Calculated properties

FeNi (R$\bar{3}$m) / PBEsol / volume 10.7 Å³/atom; vs measured: FeNi (P4/mmm): volume = 11.49 Å³/atom (diffraction)
Ge$_{2}$BiSb$_{3}$Te$_{8}$ (R3m), under biaxial strain of -1% in the (0001) plane / PBE / strain normal to the (0001) plane 1.093 %
In$_{2}$NP (P3m1) / MACE-MPA-0 (machine-learned potential) (remark: without LO-TO splitting) / top optical phonon 473 cm-1
YCl3, sheet, -0.75% biaxial strain in its plane / PBE / electron affinity 3.29 eV
SnGeSe4 (P-3m1) / r2SCAN+D3(BJ) / energy of formation -0.28 eV/atom
CaMg$_{2}$Bi$_{2}$ (P$\bar{3}$m1), keeping the CaMg$_{2}$Sb$_{2}$ lattice / WC / bulk modulus 49 GPa; vs measured: unstrained CaMg2Bi2 (P-3m1): bulk modulus = 37 GPa (synchrotron XRD in a diamond anvil cell)
BaPb2As2O8 (P1), -2% biaxial strain in the (010) plane / GLLB-SC / hole mass (harmonic mean over directions) 1.763 m_e
Y$_{2}$RuMnO$_{6}$ (Fm$\bar{3}$m) / LDA (remark: without LO-TO splitting) / top optical phonon 830 cm-1
B2 RuAl (Pm-3m) / PBEsol / density of states within about 0.2 eV of the Fermi level 0.782 states/eV per atom / mean Fermi velocity 5.645 10⁵ m/s
Co$_{2}$PdNi$_{2}$ (R$\bar{3}$m), external pressure of 20 GPa / PBE / density of states within about 0.2 eV of the Fermi level 1.116 states/eV per atom / spin polarisation near the Fermi level -71.24 % / largest spin moment on one atom 1.683 μB
Ga3AlN2P2 (Cmm2) / PBEsol / volume 15.2 Å³/atom
tungsten triselenide (P4/ncc) / HSE06@PBE / calculated smallest direct gap 0.873 eV
indium monotelluride, ultrathin sheet / PBE0@PBE / ionization energy 6.18 eV
ordered W$_{0.25}$Mo$_{0.75}$S$_{2}$ (Pmm2), [100]–[010] shear strain: +5.4% / PBE+D3(BJ) / energy relative to the unstrained cell 2.993 meV/atom / shear stress 0.921 GPa
Pb$_{6}$SeS$_{2}$Te$_{3}$ (P31m), keeping the Hg$_{6}$SeS$_{2}$Te$_{3}$ lattice / PET-OMat-S (machine-learned potential) / lowest optical phonon at the zone centre (negative if imaginary) -34.09 cm⁻¹
SnSSe, sheet / HSE06 (remark: doubtful) / ionization energy 6.93 eV
KTe2O6 (Fd-3m) / PBEsol / volume 15.4 Å³/atom; vs measured: KTe2O6 (C2/m): volume = 14.34 Å³/atom (diffraction)
MgHgH$_{3}$F (Amm2), external pressure of 4 GPa / PBEsol (remark: doubtful: the gap is so narrow that the bands may be crossed or inverted) / calculated band gap 0.11 eV
ordered PbZr$_{0.5}$Ti$_{0.5}$O$_{3}$ (P4/mmm) / HSE06 / calculated band gap 3.32 eV
CaRe$_{2}$PAs (P3m1), external pressure of 4 GPa / PBE / volume 18.8 Å³/atom
wurtzite indium phosphide, +3.6% strain applied along the [0001] axis / LDA / energy relative to the unstrained cell 11.83 meV/atom / uniaxial stress, positive in tension 4.226 GPa
Y3ScO6 (R3) / r2SCAN (remark: doubtful) / hole mass (harmonic mean over directions) 2.872 m_e
ZrSSe, ultrathin sheet, under an in-plane biaxial strain of +1% / PET-OMat-S (machine-learned potential) / lowest optical phonon at the zone centre (negative if imaginary) 91.06 cm⁻¹
Mn2PtNi5 (P4/mmm), -2% uniaxial strain along [100] / PET-OMat-S (machine-learned potential) / energy relative to the unstrained cell 2.208 meV/atom / uniaxial stress, positive in tension -2.896 GPa
Pb$_{2}$ZrSnO$_{6}$ (R3m) / revTPSS / hole mass (harmonic mean over directions) 0.848 m_e
gold(I) bromide, ultrathin sheet, in-plane uniaxial ε = +6%, ⊥ shortest lattice translation / PBEsol / lattice constant a 5.867 Å / lattice constant b 5.957 Å / height between the outermost atoms 4.008 Å / transverse strain in the plane -3.686 %
VSnSe$_{4}$ (P$\bar{3}$m1) / PBE+D3(BJ) / volume 22.4 Å³/atom
W$_{3}$Mo$_{4}$ (R$\bar{3}$m) / AM05 (remark: doubtful: it includes the strain energy of another functional's geometry) / energy of formation 0.41 eV/atom
Rb$_{2}$KCrF$_{6}$ (Fm$\bar{3}$m) / PBEsol / largest spin moment on one atom 2.695 μB
HfZr2VO8 (C222) / PBEsol (remark: doubtful) / density of states within about 0.4 eV of the Fermi level 0.279 states/eV per atom / spin polarisation near the Fermi level 98.88 %
AgLi3H8N4 (I-4) / vdW-DF-C09 (remark: doubtful) / hole mass (harmonic mean over directions) 2.529 m_e
magnesium telluride (P6$_{3}$mc), +2% strain applied along the [11$\bar{2}$0] axis / PET-OMat-S (machine-learned potential) / volume 34.7 Å³/atom